- cubic GdRu2 (Fd-3m): PBEsol+SOC (remark: not the ground state) density of states within about 0.2 eV of the Fermi energy 1.198 states/eV per atom, maximum local spin moment 6.749 μ_B, magnitude of the largest atomic orbital magnetic moment 0.031 μ_B
- tetragonal GaB2N2P (I-4m2): r2SCAN meta-GGA elastic stiffness c13 133.1 GPa, elastic stiffness c33 427.6 GPa, elastic stiffness c44 196.6 GPa, polycrystalline Poisson's ratio ν (Hill average) 0.189, empirical Vickers hardness estimate 25.63 GPa, polycrystalline longitudinal sound velocity 10.13 km s⁻¹
- NbRhPtAg (I-4m2): HSE06 hybrid DFT calculated bandgap energy 0.00 eV
- orthorhombic La2PdSi3 (Pmm2), (001)-plane biaxial strain: +3%, cell clamped out of plane: r2SCAN meta-GGA average nearest-neighbor distance ⟨d_NN⟩ 2.701 Å, shortest center-to-vertex distance in the Pd coordination polyhedron 2.413 Å, distance from Pd to its farthest first-shell neighbor 2.456 Å
- tetragonal Cs2ZnCl4 (I4/mmm): r²SCAN+D3(BJ)-ATM (remark: without LO-TO splitting) highest-frequency Γ mode without LO–TO splitting 225 cm⁻¹
- chalcopyrite ZnGeP2 (I-42d), (110)-plane biaxial strain: -1%: DFT (PBEsol) average volume per atom 19.4 Å³/atom; vs experiment: unstrained ZnGeP2 (I-42d): volume 20.05 Å³/atom (diffraction)
- monoclinic KTl2InF4 (Pm): MS0 directionally averaged hole effective mass (harmonic mean) 1.912 m₀
- rhombohedral Lu2AsTe (R3m): HSE06 hybrid DFT density of states within about 0.2 eV of the Fermi energy 0.395 states/eV per atom, mean carrier speed at the Fermi energy 4.930 10⁵ m/s
- HfPt2 (Cmcm): DFT (PBEsol) density of states within about 0.2 eV of the Fermi energy 0.643 states/eV per atom, arithmetic mean of the Voigt and Reuss shear moduli 48.52 GPa, Young's modulus (Voigt–Reuss–Hill average) 135.2 GPa, Drude plasma energy ħω_p averaged over directions 4.494 eV, ρ_0λ averaged over transport directions 11.65 10⁻¹⁶ Ω m², polycrystalline Poisson's ratio ν (Hill average) 0.393
- cubic Nb6IrPt (Pm-3): PBEsol+DMFT calculated bandgap energy 0.00 eV
- monoclinic PbO2 (C2/m), at a pressure of 12 GPa: SevenNet-0 (machine-learned potential) (remark: without LO-TO splitting) highest-frequency Γ mode without LO–TO splitting 548 cm⁻¹; vs experiment: PbO2 (P42/mnm) at ambient pressure: highest zone-centre phonon 653 cm⁻¹ (Raman)
- Cs4Sn4BrCl11 (Pm): HSE06 hybrid DFT conduction-band effective mass 0.90 m₀
- scheelite-type LuVO4: SevenNet-l3i5 (machine-learned potential) lowest zone-centre optic mode frequency (negative when imaginary) 103.4 cm⁻¹
- orthorhombic Ti3Ga (Pmmn): r2SCAN meta-GGA formation energy per atom -0.35 eV per atom
- rhombohedral LaAlO3: r2SCAN meta-GGA (remark: without LO-TO splitting) highest-frequency Γ mode without LO–TO splitting 768 cm⁻¹
- LiCuAl2Se4 (I-4): vdW-DF2 formation energy per atom -1.00 eV per atom
- triclinic Nb2O2I3Br (P1): HSE06+D3(BJ) average volume per atom 24.7 Å³/atom
- monoclinic IrSbP (P21/c), (001)-plane biaxial strain: -1.5%: DFT (PBEsol) (remark: without LO-TO splitting) highest-frequency Γ mode without LO–TO splitting 482 cm⁻¹
- tetragonal PoAlGaSe4 (I-4): DFT (PBEsol) elastic stiffness c13 11.55 GPa, elastic stiffness c33 81.79 GPa, elastic stiffness c44 18.39 GPa, polycrystalline Poisson's ratio ν (Hill average) 0.149, polycrystalline longitudinal sound velocity 2.947 km s⁻¹, polycrystalline shear wave velocity 1.893 km s⁻¹
- orthorhombic NiTe2 (Pnnm): HSE06 hybrid DFT density of states within about 0.2 eV of the Fermi energy 0.398 states/eV per atom
- tetragonal Cs2PbBr2At2 (I4/mmm), at a pressure of 1.5 GPa: r2SCAN meta-GGA lattice constant a 5.802 Å, D_calc 5.502 g cm⁻³, average nearest-neighbor distance ⟨d_NN⟩ 3.244 Å, avg. NN distance at the Br site (2 neighbors) 2.901 Å
- h-BN (P63/mmc), +0.75% uniaxial strain along [1-100]: G0W0+BSE electron–hole binding energy of the lowest direct excitonic state 0.841 eV, photon energy of the first optically allowed exciton resonance 5.739 eV, n at 589 nm including e–h interaction 2.115; vs experiment: unstrained BN (hBN, P63/mmc): exciton binding energy 149 meV (single crystal, optical absorption and cathodoluminescence); unstrained BN (hexagonal (graphite-like), P63/mmc): refractive index 1.8 (300 K, infrared)
- orthorhombic Ga3AlPBi2As (Pmm2): r2SCAN meta-GGA average volume per atom 26.4 Å³/atom
- monoclinic ordered Mg0.75Zn0.25O (C2/m), (100)-plane biaxial strain: -0.75%: HSE06 hybrid DFT calculated bandgap energy 5.22 eV